Calculated properties

* CdCu5 [P6/mmm]: PBEsol (remark: without LO-TO splitting) ω_max(Γ) 327 cm⁻¹
* PbGeSb2TeSe4 [Cm]: PET-OMat-S (machine-learned potential) ΔHf -0.2 eV per atom
* TiSSe [P3m1], lattice fixed to that of HfSSe: optB88-vdW K0 19 GPa
* Si7C6Ge [R3m], at 2 GPa: GFN1-xTB (tight binding) average volume per atom 13 Å^3/atom
* L10 NiFe [P4/mmm]: PBEsol electronic density of states near the Fermi level (within about 0.2 eV) 0.645 states/eV per atom, mean magnitude of the group velocity on the Fermi surface 4.547 10⁵ m/s, spin polarization near the Fermi level -31.27 %, maximum atom-resolved spin moment 2.535 Bohr magnetons [expt.: NiFe (alloy, Fm-3m): ordered moment 2.6 μB (for Fe, neutron diffuse scattering)]
* CoCu2Ti [P4mm]: PET-OMat-S (machine-learned potential) (remark: without LO-TO splitting) ω_max(Γ) 270 cm⁻¹
* AuAg12In3 [Pmmm], +1.6% uniaxial deformation along [010], cell otherwise fixed: r2SCAN electronic density of states near the Fermi level (within about 0.4 eV) 0.280 states/eV per atom, ΔE vs. the undeformed cell 1.795 meV per atom, σ_uniaxial (tensile > 0) 2.007 GPa
* Ge2Si [I-4m2], -2% isotropic strain within the (110) plane: rev-vdW-DF2 (remark: doubtful) average electron effective mass 0.26 m_0
* Ca2CdSnCl8 [P4mm], at 4.5 GPa: PBE+D3(BJ) a-axis lattice constant 4.827 Å, lattice constant c 12.38 Å, density ρ 3.425 g/cm^3, mean distance to the closest neighbouring atom 2.647 Å, shortest Ca–neighbor distance in the first coordination shell 2.628 Å, maximum distance from Ca to its first-shell neighbors 3.414 Å
* PbWO4 [I41/amd]: PBE softest optical mode frequency at q = 0 (negative if unstable) 48.36 cm⁻¹
* SrCrFeO4 [Cmc21]: PBE+U net magnetization 0.0 Bohr magnetons per atom
* TaSiCSn [P3m1], under 20 GPa: PBEsol volume strain εV -11.02 %
* AlBN2 [P3m1], at 2 GPa: LDA average volume per atom 8 Å^3/atom
* InScAsCl [R3m], under 4 GPa: r²SCAN+rVV10 calculated VBM–CBM gap 1.2 eV
* TiPbCSn [Pmm2]: PBEsol calculated VBM–CBM gap 0.0 eV
* zinc-blende HfC [F-43m], at 12 GPa: PBEsol average volume per atom 15 Å^3/atom